crystal & space group & system & lab value & method & remark & result \\
\hline
W2MoC2Si & Cm, no. 8 & - & - & DFT (PBEsol) & - & lowest optical phonon frequency at Γ (imaginary shown as negative) 143.1 1/cm; EPC constant λ 0.263; mean free path of electrons at 300 K 8.407 nm \\
lithium iridium sulfide LiIrS2 & P-3m1, no. 164 & - & - & DFT (r2SCAN) & - & calculated minimum direct energy gap 1.583 eV \\
rubidium rhodium oxide Rb4RhO4 & C2/m, no. 12 & - & - & hybrid DFT (HSE06) & without LO-TO splitting & highest phonon wavenumber at q = 0 (without LO–TO splitting) 674 1/cm \\
2H β-gallium monoselenide & - & at 1 GPa & GaSe (P63/mmc) at ambient pressure: smallest direct gap 1.97 eV (powder, diffuse reflectance) & evGW@r2SCAN & - & calculated minimum direct energy gap 2.465 eV \\
PbCd3SeTe3 & Pmm2, no. 25 & - & - & DFT (PBEsol) & - & formation energy -0.34 eV atom⁻¹ \\
potassium sodium gold carbide K2NaAu3C6 & C2/m, no. 12 & - & - & EV93 & - & effective mass of electrons 0.41 m0 \\
indium manganese gallium fluoride InMnGaF6 & P312, no. 149 & +3% biaxial strain in the (0001) plane & - & mTASK & - & largest on-site spin moment 4.750 μ_B \\
ScBiAs2O8 & Pnc2, no. 30 & - & - & evGW@r2SCAN & - & calculated electronic band gap 6.29 eV \\
ZrIrSb & F-43m & - & - & AK13 & - & average high-frequency dielectric constant 15.30; static refractive index n(0) averaged over directions 3.911; signed birefringence (n_ε − n_ω) 0.000 \\
V2Ni2PtPd intermetallic & Pmm2, no. 25 & - & - & hybrid DFT (HSE06) & - & cell volume per atom 12.6 A^3/atom \\
NaAgHgSiSeTe3 & P1 & - & - & SG4 & - & maximum zone-centre vibrational frequency of the computational cell 406.3 1/cm \\
barium zinc oxide & P3_121, no. 152 & - & - & hybrid DFT (HSE06) & - & formation energy -2.14 eV atom⁻¹ \\
WRu2Si & P4/mmm & - & - & DFT (r2SCAN) & - & lattice parameter along the a axis 2.858 Å; unit-cell edge length c 6.618 Å; ρ_calc 12.72 g/cc; average nearest-neighbor distance 2.549 Å \\
Ru2CoPtNi2Al6 & I4mm, no. 107 & - & - & SevenNet-0 (machine-learned potential) & - & cell volume per atom 13.0 A^3/atom \\
tin germanide SnGe & R-3m, no. 166 & -1% biaxial strain in the (0001) plane & - & GAM & - & cell volume per atom 31.9 A^3/atom \\
CaAg3Zn2 intermetallic & Cmmm, no. 65 & - & - & DFT (r2SCAN) & - & formation energy -0.22 eV atom⁻¹ \\
Rb2BiOF5 & I4mm, no. 107 & - & - & hybrid DFT (HSE06) & - & formation energy -2.17 eV atom⁻¹ \\
LaCuSb & P63/mmc & - & - & hybrid DFT (HSE06) & - & calculated electronic band gap 0.00 eV \\
ZnAl3 intermetallic & I4/mmm, no. 139 & - & - & DFT (r2SCAN) & - & lowest optical phonon frequency at Γ (imaginary shown as negative) 145.7 1/cm \\
ZrWMo intermetallic & I4mm, no. 107 & - & - & r2SCAN-L & - & cell volume per atom 17.8 A^3/atom \\
iron cobalt germanide FeCo4Ge3 & P4/mmm, no. 123 & - & - & rev-vdW-DF2 & - & magnetic moment per atom 0.80 μB per atom \\
PdAuNiSn2 intermetallic & P3m1, no. 156 & - & - & BLYP & doubtful: it includes the strain energy of another functional's geometry & formation energy -0.07 eV atom⁻¹ \\
ZrNiCu intermetallic & I4mm, no. 107 & on the lattice of TiNiCu & - & MACE-MPA-0 (machine-learned potential) & without LO-TO splitting & highest phonon wavenumber at q = 0 (without LO–TO splitting) 268 1/cm \\
NaMg2GaO4 & I-42m & - & - & MACE-MPA-0 (machine-learned potential) & - & cell volume per atom 12.8 A^3/atom \\